{"compound": "tetragonal Sr3Cu2Sc2O5S2", "space_group": "No. 139", "system": "structure relaxed at the r²SCAN level", "method": "B3LYP", "computed E_gap [eV]": 3.50, "lab value": "optical gap 3.1 eV (at an unstated temperature)"}